Computed values

Fe3TeO6 [#148], lattice parameters set to Mn3TeO6 values
functional: PBEsol
remark: doubtful: the cells may be in different spin or electronic states, so their differences needn't come from the stated change
mean distance to the nearest neighbour: 1.992 Å
mean distance from the Fe site to its 6 nearest neighbours: 2.161 Å

ordered InCl0.5Br0.5 [#38]
functional: PBEsol
formation energy: -0.76 eV/atom

tin(II) oxide (SnO) [#31], [001] axis strained by +2%, remaining dimensions unchanged
functional: PET-OMAD-S+D3(BJ) (machine-learned potential)
remark: doubtful: it relaxed to a cell whose proportions differ from the given one's by over 8%
energy relative to the unstrained cell: 0.803 meV/atom
uniaxial stress, positive in tension: 0.738 GPa

ZnGeN2 [P3m1], +1.6% uniaxial strain along [11-20]
functional: PET-OMAD-S (machine-learned potential)
volume: 11.6 Å³/atom
lab value: unstrained ZnGeN2 (Pna21): volume = 11.40 Å³/atom (diffraction)

Fe6CoPd [#38]
functional: PET-OMat-S (machine-learned potential)
formation energy: 0.03 eV/atom

In2B3As5 [Imm2]
functional: r²SCAN+rVV10
remark: doubtful: it includes the strain energy of another functional's geometry
formation energy: 0.06 eV/atom

In2PSb [P4/mmm]
functional: PBEsol
volume: 24.2 Å³/atom

indium(II) telluride (InTe), ultrathin sheet
functional: PBE
remark: doubtful
hole mass (harmonic mean over directions): 2.518 m_e